Formula & Space group & Functional & Mean atomic volume [Å³ per atom] & measured \\
\hline
W3Si4 & I4/mmm, no. 139 & r2SCAN+SOC & 14 & - \\
Rh2Ir3Pt3 & C222 & MACE-MPA-0 (machine-learned potential) & 15 & - \\
InBiO4 & Cmmm, no. 65 & GGA-PBEsol & 13 & - \\
PdAu5InSb & Amm2 & r²SCAN & 19 & - \\
Rh3Cu2Ag2 & Cmcm, no. 63 & MACE-MPA-0 (machine-learned potential) & 15 & - \\
Al2InGaSe2S2 & Cm, no. 8 & PET-MAD-S 1.6+D3(BJ) (machine-learned potential) & 25 & - \\
MnFe3 & I4/mmm, no. 139 & PET-OMat-S (machine-learned potential) & 11 & - \\
ZrTiTe3 & P2_1/m, no. 11 & PET-OMAD-S (machine-learned potential) & 25 & - \\
In2AlTeSe2 & Cm, no. 8 & r2SCAN+D3(BJ) & 30 & - \\
CoNiRu2Cu3 & Imm2, no. 44 & PET-OMat-S (machine-learned potential) & 12 & - \\
Ti3PdPt2In3 & P-6 & MACE-MPA-0 (machine-learned potential) & 18 & - \\
InPd4BiSb2 & Imm2, no. 44 & PET-MAD-S 1.6 (machine-learned potential) & 21 & - \\
TaNb5B8 & C2 & PET-MAD-S 1.6 (machine-learned potential) & 10 & - \\
Ca2SnS4 & Pbam, no. 55 & HSE06 & 23 & - \\
CaPb2SnTe3S & Pm, no. 6 & r²SCAN & 32 & - \\
HfCrP & P-62m, no. 189 & HSE03 & 14 & - \\
In6PAs5 & Cm, no. 8 & r²SCAN & 28 & - \\
Pd2Ga2Al & P-3m1 & GGA-PBEsol & 16 & - \\
AlGaS2Se & Cm, no. 8 & GGA-PBEsol & 22 & - \\
Mg3ZnCd2Se3Te3 & Cm, no. 8 & PET-MAD-S 1.6 (machine-learned potential) & 30 & - \\
ZrTeS4 & P2/m, no. 10 & MACE-MPA-0+D3(BJ) (machine-learned potential) & 24 & - \\
HfH2S2 & C2/m & rVV10 & 19 & - \\
TiWRu3Co2Ni & I2_12_12_1, no. 24 & GGA-PBEsol & 13 & - \\
CaZn2Sb2 & P-3m1, no. 164 & PET-MAD-S 1.6 (machine-learned potential) & 25 & volume 25.50 Å³/atom (diffraction) \\